Simulation summary

1. molybdenum(VI) fluoride in Im-3m, no. 229, at 6 GPa: rev-vdW-DF2 V/N 14.9 A^3/atom [measured: MoF6 (Pnma) at ambient pressure: volume = 14.16 Å³/atom (diffraction)]
2. Si1 Te3 in P4/mmm, no. 123: DFT-PBEsol V/N 28.1 A^3/atom
3. carborundum in Pnnm, no. 58: DFT-r2SCAN V/N 10.8 A^3/atom [measured: SiC (R3m): volume = 10.36 Å³/atom (diffraction)]
4. Cs4 Na2 P1 Sb1 in P-6m2, no. 187: PBEsol+D3(BJ) V/N 37.0 A^3/atom
5. Sc8Si4TeSe3 in R-3m: GAM V/N 21.0 A^3/atom
6. Al2 In4 Sr3 in C2/m, no. 12: DFT-r2SCAN V/N 29.2 A^3/atom
7. MoWN4 in P-6m2: CHGNet 0.3.0 (machine-learned potential) V/N 9.7 A^3/atom
8. Ge1 Si10 Sn1 in P3m1, no. 156: DFT-PBEsol V/N 21.3 A^3/atom
9. Ag8 In5 Ni1 in Amm2, no. 38: SOGGA V/N 17.7 A^3/atom
10. N2 Y1 Zr1 in P4/mmm, no. 123: PET-OMat-S (machine-learned potential) V/N 13.3 A^3/atom
11. Al2 Ga6 P5 Sb3 in R3m, no. 160, +1.6% biaxial strain in the (11-20) plane: PET-OMAD-S (machine-learned potential) V/N 23.7 A^3/atom
12. C12H8AuN5O3 in C2: r²SCAN+D3(BJ) V/N 11.3 A^3/atom
13. Ag1 Al3 Ni2 Y3 in P-62m, no. 189: DFT-PBEsol V/N 18.7 A^3/atom
14. carbon bisulfide in P4_2/mnm, no. 136, at 4.5 GPa: DFT (LDA) V/N 18.1 A^3/atom
15. G-phase MnAl12: DFT-r2SCAN V/N 15.6 A^3/atom
16. F6 Li2 Nb1 in P-31m, no. 162: DFT-r2SCAN V/N 10.7 A^3/atom [measured: volume = 10.95 Å³/atom (diffraction)]